Computed values

| Formula | Symmetry | Case | Functional | Remark | Result | experiment |
|---|---|---|---|---|---|---|
| Tl2TeCl6 | Fm-3m, No. 225 | -1% uniaxial deformation along [001] | PBE | - | electron effective mass 0.45 m_e | - |
| CsCl-type TiRu | - | - | MACE-MPA-0 (machine-learned potential) | - | volume 14.6 Å³/atom | volume = 14.42 Å³/atom (diffraction) |
| Ti2Ta2NbCo5 | P4/mmm, No. 123 | biaxial ε_∥ = -1.5%, (110) plane | PBEsol | doubtful | longest distance from Co to its first shell of neighbours 2.954 Å | - |
| face-centered cubic palladium | - | - | WC | - | bulk modulus 201 GPa | bulk modulus = 195 GPa (corrected for zero-point effects) |
| MnBr2 | - | sheet, on the lattice of MnCl2 | PBEsol+U | - | largest spin moment on one atom 4.410 μB | - |
| GeHfO3 | Amm2 | at 6 GPa | r2SCAN+rVV10 | - | computed band gap 2.75 eV | - |
| LN (LiNbO3) | C2/m, No. 12 | - | HSE06@PBE | - | computed band gap 5.61 eV | LiNbO3 (R3c): optical gap = 3.8 eV (single crystal, approximate, absorption edge at 330 nm) |
| ordered CdBr1.5I0.5 | P-6m2, No. 187 | - | SevenNet-0 (machine-learned potential) | - | volume 38.0 Å³/atom | - |